Simulation summary

Calculations on C6H3Cl3 in C2/c, No. 15 (under biaxial strain of -1.6% in the (001) plane) with r²SCAN+rVV10 yield a volume of 13.9 Å³ per atom.
Calculations on ordered Mg0.2Cd0.4Zn0.4O in I-4m2, No. 119 with SCAN+rVV10 yield a calculated band gap of 0.74 eV.
Calculations on CoIn2Ni in P3m1, No. 156 with rSCAN (remark: doubtful: it relaxed to a cell whose proportions differ from the given one's by over 8%) yield a density of states within about 0.2 eV of the Fermi level of 0.490 states/eV per atom, a mean Fermi velocity of 4.258 10⁵ m/s, a spin polarisation near the Fermi level of -38.82 % and a largest spin moment on one atom of 1.969 μB.
Measurements on AuAl2 (Fm-3m) find a volume of 18.00 Å³/atom (diffraction). Calculations on purple plague (AuAl2) in Fm-3m with LDA yield a volume of 17.6 Å³ per atom.
Calculations on Ti2TaSn in P42/mmc (+2% biaxial strain in the (001) plane) with r2SCAN yield a strain normal to the (001) plane of -1.363 %.
With SevenNet-l3i5 (machine-learned potential), we obtain for BaNbAs2 in P63/mmc a bulk modulus of 63 GPa.
Calculations on Mo3Pt2Rh in P3m1, No. 156 with MACE-MPA-0 (machine-learned potential) yield a lowest optical phonon at the zone centre (negative if imaginary) of -55.37 cm⁻¹.
Calculations on ordered Ti2IrSi1.5Ge0.5 in Cm, No. 8 with HSE06 yield a calculated band gap of 0.00 eV.
Calculations on PbPo in F-43m, No. 216 with r2SCAN yield an energy of formation of -0.14 eV per atom.
With HSE06, we obtain for CoHg4Y5 in P4/mmm, No. 123 (under an applied pressure of 2 GPa) a net moment of 0.07 μB per atom.
Calculations on AgLaS in P4/nmm, No. 129 with MACE-MPA-0 (machine-learned potential) yield an energy of formation of -1.05 eV per atom.
With HISS, we obtain for Co2PdSn4 in C2/m, No. 12 (+1.6% biaxial strain parallel to (100), zero out-of-plane strain) a density of states within about 0.2 eV of the Fermi level of 0.345 states/eV per atom, an energy relative to the unstrained cell of 8.238 meV/atom and a mean in-plane stress, positive in tension of 4.472 GPa.